According to r²SCAN, VWCN (space group P3m1) (+1.6% uniaxial strain along [1-100]) has a cell volume per atom of 9.8 Å^3/atom.
At the optPBE-vdW level, cubic Laves phase CaNi$_{2}$ shows a cell volume per atom of 15.6 Å^3/atom.
Experimentally, FeSe2 (Pnnm) has a volume of 16.51 Å³/atom (148 K, diffraction). According to r2SCAN+rVV10, marcasite-type FeSe2 (space group Pnnm) has a cell volume per atom of 16.3 Å^3/atom.
At the r²SCAN level, monoclinic cesium aluminum selenide (CsAlSe$_{2}$) (space group C2/c, No. 15) shows a cell volume per atom of 34.8 Å^3/atom.
In experiments on Ge (Fd-3m), the volume is 22.63 Å³/atom (diffraction). According to Tersoff (force field), Ge (space group Ia-3) has a cell volume per atom of 21.0 Å^3/atom.
At the r²SCAN level, CsRb2CdF5 (space group Immm) (-2.25% biaxial strain in the (100) plane) shows a cell volume per atom of 20.3 Å^3/atom.
According to GGA-PBEsol, SbAlB2P4 (space group P3m1) has a cell volume per atom of 16.4 Å^3/atom.
At the r²SCAN level, Mo2SnC (space group R3m) shows a cell volume per atom of 14.7 Å^3/atom.
According to GGA-PBEsol, TiMoCo3Ga3 (space group P-4m2) has a cell volume per atom of 12.7 Å^3/atom.
At the HSE level, rhombohedral potassium rhodium selenide (KRhSe$_{2}$) (space group R-3m, No. 166) (+1% uniaxial strain along [0001]) shows a cell volume per atom of 22.9 Å^3/atom.
At the r²SCAN level, Cs2LuScS4 (space group R-3m) shows a cell volume per atom of 26.9 Å^3/atom.
Experiment gives NbCl4 (C2/m) a volume of 24.57 Å³/atom (diffraction). At the rev-vdW-DF2 level, monoclinic niobium chloride (NbCl$_{4}$) (space group C2/m, No. 12) shows a cell volume per atom of 24.1 Å^3/atom.
At the PET-OMat-S (machine-learned potential) level, orthorhombic AgCuHgGeSe$_{4}$ (space group Ama2, No. 40) shows a cell volume per atom of 26.0 Å^3/atom.
At the GGA-PBEsol level, rhombohedral Zr$_{3}$TaMo$_{8}$ intermetallic (space group R3m, No. 160) shows a cell volume per atom of 17.5 Å^3/atom.
At the rev-vdW-DF2 level, trigonal hafnium titanium sulfide (HfTi$_{4}$S$_{10}$) (space group P-3m1, No. 164) shows a cell volume per atom of 19.5 Å^3/atom.
Measurements on C20H20AsF6O4S12 (P-1) at ambient pressure find a volume of 12.47 Å³/atom (293 K, diffraction). According to rVV10, C20H20AsF6O4S12 (space group P-1) (at 3 GPa) has a cell volume per atom of 10.4 Å^3/atom.